* RuIrNiSi6 (Imm2): DFT-PBEsol DOS within ~0.2 eV of EF 0.360 states/eV per atom
* AlNb (P6̄m2, #187), (112̄0) face, d_slab = 8.8 Å: DFT-PBEsol (remark: doubtful: it includes the strain energy of another functional's geometry) specific surface energy 2.01 J m⁻²
* ordered Ge₀.₁₂₅Si₀.₈₇₅ (P4̄3m, #215), neutral Siᵢ, 32-atom supercell, Si-rich conditions: DFT-PBE (remark: doubtful: it includes the strain energy of another functional's geometry) E_f 3.86 eV
* TaWSe₃Te (P3m1, #156), neutral Teᵢ, calculated in a cell of 24 atoms: PBE+D3(BJ) displacement d_max of the most displaced host atom 2.950 angstrom
* AlGaInP₃ (C222₁, #20), (1 1 0) face, d_slab = 5.3 Å: DFT-PBEsol IP 4.55 eV
* HfZrCN (P4/mmm), (110) surface, 6.9 Å film: DFT-PBE specific surface energy 1.49 J m⁻²
* ZnCd₂S₂Se (Imm2, #44), (1 0 0) face, d_slab = 6.1 Å: DFT-HSE06 calculated minimum direct energy gap 2.871 eV
* ordered GeS₀.₅Se₀.₅ (Pm, #6), isolated sheet, N = 2 layers: GLLB-SC hole effective mass mh* harmonically averaged over directions 0.361 m_0
* TiScH₄ (R3̄m, #166), Nb_Ti, 1 out of 4: DFT-PBEsol DOS within ~0.4 eV of EF 0.333 states/eV per atom
* ordered In₀.₂₅Ga₀.₅Al₀.₂₅Sb₀.₅As₀.₅ (Cm, #8): HSEsol (remark: doubtful: it includes the strain energy of another functional's geometry) energy relative to the composition-weighted average of InGa₂AlSb₄ and InGa₂AlAs₄ in their Cm forms 22.72 meV atom⁻¹
* WP₂ (Cmc2₁, #36), (0 1 0) face, d_slab = 5.6 Å: revPBE DOS within ~0.2 eV of EF 0.745 states/eV per atom
* LaCa₄Sr₃ (Im3̄m, #229): DFT-r2SCAN bulk elastic modulus 16 GPa
* CuAgCo (P3m1, #156), (112̄0) face, d_slab = 4.0 Å: DFT-r2SCAN (remark: not the ground state; doubtful: it includes the strain energy of another functional's geometry) specific surface energy 1.42 J m⁻²
* Sn₆CuAu₅ (P3̄m1, #164), neutral V_Au (site 3 of 3), calculated in a cell of 36 atoms: DFT (LDA) (remark: doubtful) DOS within ~0.4 eV of EF 0.356 states/eV per atom
* CdPbSTe (R3m, #160), (112̄0) face, d_slab = 6.4 Å: DFT-PBEsol electron affinity (EA) 3.29 eV
* Co₂MoB₄ (Immm, #71): DFT-r2SCAN DOS within ~0.2 eV of EF 0.255 states/eV per atom
* SnZnTi₂ (Pmmm, #47): DFT-r2SCAN DOS within ~0.4 eV of EF 0.679 states/eV per atom
* zinc-blende Sn₀.₅Ge₀.₅, neutral Fᵢ, calculated in a cell of 32 atoms: DFT-PBEsol (remark: doubtful) DOS within ~0.4 eV of EF 0.131 states/eV per atom
* Sr, (101̄0)-oriented film, ~7 Å thick, outermost Sr replaced by Ba: vdW-DF2 E_vac − EF 0.89 eV
* Pb₃SnGe₄ (Amm2, #38): DFT (LDA) heat of formation 0.23 eV atom⁻¹
* InBNP (R3m): DFT-PBE bulk elastic modulus 124 GPa
* Te (Pm3̄m, #221): optB88-vdW polycrystalline Poisson's ratio ν (Hill average) 0.384, isotropic aggregate VP 3.392 km s⁻¹, S-wave velocity of the polycrystalline material 1.473 km s⁻¹, elastic Debye temperature θD 153.5 K; vs experiment: Te (P3121): Debye temperature = 153 K (low temperature limit); Te (P3221): transverse speed of sound = 1.41 km/s (polycrystal, 98% dense, ultrasonic pulse-echo); Te (hexagonal, P3121): Poisson's ratio = 0.33, longitudinal speed of sound = 2610 m/s (293 K)
* Zn₅Mg₂O₇ (R3m, #160), Ag_Zn (site 5 of 5), 1 out of 15: DFT-r2SCAN length of lattice vector a 3.234 angstrom, cell parameter along the c axis 55.52 angstrom, mean dopant–neighbour distance over the 4 closest atoms 2.214 angstrom, atomic volume change ΔΩ/Ω0 1.383 %
* Ga3PAsSb (Imm2), (100) surface, 10.1 Å film: HSEsol electron affinity (EA) 4.01 eV
* Pt (Fm3̄m, #225), Ag_Pt, 1 out of 27: DFT-r2SCAN DOS within ~0.4 eV of EF 1.404 states/eV per atom
* ZnHg2S2Se (P3m1), (11-20) surface, 6.2 Å film: DFT-PBE average nearest-neighbor distance 2.448 angstrom, z_max − z_min of the slab's atomic positions 4.872 angstrom, shortest interatomic distance d_min 2.283 angstrom
* ordered Zr₀.₅Ti₀.₅SeTe (Pm, #6), P_Se (next to 2 Ti and 1 Zr), 1 out of 8: PET-OMAD-S (machine-learned potential) (remark: doubtful: it includes the strain energy of another functional's geometry) substitution energy 1.32 eV
* ordered Ge₀.₅Si₂.₅N₄ (Pm, #6), neutral V_N (site 5 of 8), relative to the pure elements, supercell of 28 atoms: DFT-PBEsol (remark: doubtful: it includes the strain energy of another functional's geometry) E_f 5.84 eV
* wurtzite-derived ZnSiN₂, (1 0 0) face, d_slab = 7.9 Å: PBE+D3(BJ) IP 5.56 eV
* Ir4Pt2NiPdSi8 (Cm): DFT-PBEsol mean Pd–neighbor distance (10 nearest neighbors) 2.655 angstrom, mean Ni–neighbor distance (10 nearest neighbors) 2.600 angstrom
* PdAl2O4 (Fd-3m): DFT-PBEsol DOS within ~0.4 eV of EF 0.592 states/eV per atom
* ordered Sc₀.₅In₀.₅N (R3̄m, #166), (112̄0) face, d_slab = 8.1 Å: DFT-PBEsol average nearest-neighbor distance 2.167 angstrom, z_max − z_min of the slab's atomic positions 6.437 angstrom, shortest interatomic distance d_min 2.067 angstrom